First-principles data

Formula  Symmetry  Case  Method  Remark  Result  measured
SrGa2S4  Fddd, orthorhombic  -  PBE  -  formation enthalpy -1.19 eV/atom  -
A15 Nb3Pb  -  -  optB86b-vdW  -  formation enthalpy 0.10 eV/atom  formation enthalpy = -41.6 kJ/mol (high-temperature direct synthesis calorimetry)
orthorhombic PdSe2  Pbca, orthorhombic  -  revTPSS  -  a 5.768 Å; lattice constant b 5.898 Å; c-axis lattice parameter 7.654 Å  a = 5.741, b = 5.866, c = 7.691 Å (powder, on the paper's own axes)
PbFeO(BO3)  Pnma, orthorhombic  -  BEEF-vdW  in its own antiferromagnetic order  magnetization M 0.00 μ_B/atom  -
alpha-Ti  -  -  r2SCANh  -  V/N 17.2 Å³ per atom  volume = 17.64 Å³/atom (diffraction)
BaZnF4  Cmc21, orthorhombic  -  BLYP  -  a 4.256 Å; lattice constant b 15.124 Å; c-axis lattice parameter 6.041 Å  a = 4.191, b = 14.513, c = 5.836 Å (10 K, diffraction, on the paper's own axes)
Ba5(BO3)3F  Pnma, orthorhombic  -  HSE06  -  computed electronic band gap 5.60 eV  optical gap = 5.42 eV (orthorhombic, Sr5(BO3)3F type, single crystal, 80 K, optical absorption)
K2ReH9  P-62m  -  HSE06, corrected for spin-orbit coupling  -  computed direct band gap 6.43 eV  -
NaI  Fm-3m  on the r2SCAN+rVV10 structure  AFQMC, under hydrostatic pressure  in a supercell of 8 atoms, carried to the infinite crystal by the RPA  incompressibility 18 GPa  bulk modulus = 16.1 GPa (295 K, average of room-temperature measurements in Landolt-Börnstein)
CsDyCdSe3  Cmcm, orthorhombic  -  PBE+D3  -  V/N 30.8 Å³ per atom  volume = 31.00 Å³/atom (153 K, diffraction)
jamesonite (Pb4FeSb6S14)  -  -  r2SCAN+D4  -  incompressibility 34 GPa  -
cubic AlAs  -  -  HSEsol  of the electrons alone, at long wavelengths  refractive index (RI) 2.86; optical birefringence 0.000  refractive index = 3.2 (300 K)